First-principles data

YNbO4 (P-4m2), at 12 GPa by revPBE => calculated band-gap energy 1.6 eV; vs lab value: YNbO4 (monoclinic fergusonite, C2/c) at ambient pressure: band gap = 4.55 eV (powder, UV-vis diffuse reflectance)
cubic double perovskite Ba₂YNbO₆ by HSE06@PBE => calculated band-gap energy 4.8 eV; vs lab value: band gap = 3.8 eV (powder, diffuse reflectance)
Ga3 Y1 (Pm3̄m, #221) by DFT (r2SCAN) => calculated band-gap energy 0.0 eV
Al1 As1, +1% biaxial strain in the (001) plane, other dimensions held by DFT (PBEsol) => calculated band-gap energy 1.3 eV; vs lab value: unstrained Al1 As1 (F-43m): band gap = 2.17 eV (300 K)